Simulation summary

SiGe (I-4m2); DFT-LDA; DOS within ~0.2 eV of EF 0.354 states/eV per atom; mean magnitude of the group velocity on the Fermi surface 13.32 10⁵ m/s
TiPtNi2Si4 (Pm), at 10 GPa; DFT-LDA; mean atomic volume 12.5 Å³ per atom
In2Ga2As3Sb (P3m1); DFT (PBEsol); heat of formation -0.14 eV/atom
Hf2ZrTiO8 (Pmm2), -1% (001) biaxial strain; DFT (PBEsol); effective mass of electrons 1.24 mₑ
MnTe (manganese telluride) (P6_3/mmc); DFT (PBEsol); calculated density 7.052 g/cc; mean distance to the closest neighbouring atom 2.781 Å; lattice parameter a 3.989 Å; lattice parameter c 6.238 Å; mean Te-site bond distance (CN = 6) 2.781 Å [experiment: density = 6 g/cm³ (hexagonal, 298 K), a = 4.132, c = 6.712 Å (NiAs type)]
Ba3ZrHf2O9 (P4/mmm); DFT (PBEsol); mean atomic volume 14.4 Å³ per atom
BaS2 (C2/c); r2SCAN+D4; mean atomic volume 29.4 Å³ per atom [experiment: volume = 29.04 Å³/atom (diffraction)]
CoFe (Pmm2), -1% biaxial strain in the (001) plane; DFT (PBEsol); net magnetic moment μ 2.11 μB per atom [experiment: unstrained CoFe (Pm-3m): saturation moment per atom = 2.4 μB (nearly complete atomic order)]
Fe2GaP (P2_1), +1.5% (001) biaxial strain; DFT (PBEsol); mean atomic volume 11.6 Å³ per atom
Cu2Cd3P10 (R3m), under uniaxial strain of +1% in the [1-100] direction; WC; calculated VBM–CBM gap 0.81 eV
Rh3Si2 (P-3m1), -2% (0001) biaxial strain; WC; DOS within ~0.2 eV of EF 0.248 states/eV per atom
Tl2ClI (Amm2); DFT (PBEsol); longest Cl–neighbour distance in the first coordination sphere 2.920 Å